formula & symmetry & method & result & lab value \\
\hline
alpha-hafnium & - & r2SCAN meta-GGA & density of states within about 0.2 eV of the Fermi energy 0.697 states/eV per atom; mean carrier speed at the Fermi energy 4.342 10⁵ m/s & - \\
rock-salt lanthanum antimonide & - & MACE-MPA-0 (machine-learned potential) & average volume per atom 35.3 Å^3/atom & volume 34.17 Å³/atom (diffraction) \\
LiMg$_2$P$_2$ & I4/mmm, No. 139 & DFT (PBEsol) & average volume per atom 19.3 Å^3/atom & - \\
Hf2CN & R3m & PET-OMat-S (machine-learned potential) & average volume per atom 15.3 Å^3/atom & - \\